DFT results

Measurements on Sb2Se3 (Pnma) find a volume of 26.92 Å³/atom (diffraction). According to MACE-MPA-0+D3(BJ) (machine-learned potential), Sb2Se3 (Pnma) has a volume of 27.4 Å³ per atom. In the lab, Sn (Fd-3m) shows a volume of 34.19 Å³/atom (diffraction). According to WC, α-Sn (Fd-3m) has a volume of 35.5 Å³ per atom. Experiment gives GaAgTe2 (I-42d) a volume of 29.51 Å³/atom (diffraction). At the DFT-PBEsol level, GaAgTe2 (Pmn2_1) shows a volume of 30.1 Å³ per atom. As measured, TiO2 (P42/mnm) has a volume of 10.39 Å³/atom (300 K, diffraction). According to RPBE, rutile (TiO2) has a volume of 10.9 Å³ per atom.